DFT results

At the vdW-DF2 level, Ga<sub>4</sub>SnSe<sub>7</sub> in Pc shows a unit-cell parameter a of 7.948 Å, a lattice parameter b of 6.996 Å, a unit cell dimension c of 13.664 Å and a β of 106.74 °. As measured, Ga4SnSe7 (Pc) has a = 7.577, b = 6.666, c = 13.023 Å (293 K, X-ray diffraction, on the paper's own axes). At the BLYP level, orthorhombic Sb<sub>2</sub>Se<sub>3</sub> (remark: it relaxed far from the starting structure; the highest polar mode's) shows a frequency of the q = 0 transverse optical mode of 220 1/cm.